EAM (force field) gives Ta2CoCu (I4/mmm) a cell volume per atom of 14 Å³/atom.
TM gives Ti4SnC2Se (P-6m2) (at 5 GPa) a cell volume per atom of 14 Å³/atom.
SevenNet-0 (machine-learned potential) gives TaNiGe (Pnma) a cell volume per atom of 14 Å³/atom.
GFN1-xTB (tight binding) predicts that MoRu6 (C2/m) (-1.6% biaxial strain in the (001) plane) has a cell volume per atom of 15 Å³/atom.
r²SCAN predicts that Pb3MgHg2Te6 (Cmmm) (at 8 GPa) has a cell volume per atom of 28 Å³/atom.
r²SCAN predicts that BaSc2B2O7 (Cmcm) has a cell volume per atom of 14 Å³/atom.
r²SCAN gives Mg2Pb2SnSe5 (I4/mmm) (at 4 GPa) a cell volume per atom of 24 Å³/atom.
r2SCAN+D3(BJ) predicts that gold (Au) (+1.2% uniaxial strain along [110]) has a cell volume per atom of 17 Å³/atom. In the lab, unstrained Au (Fm-3m) shows a volume of 16.96 Å³/atom (diffraction).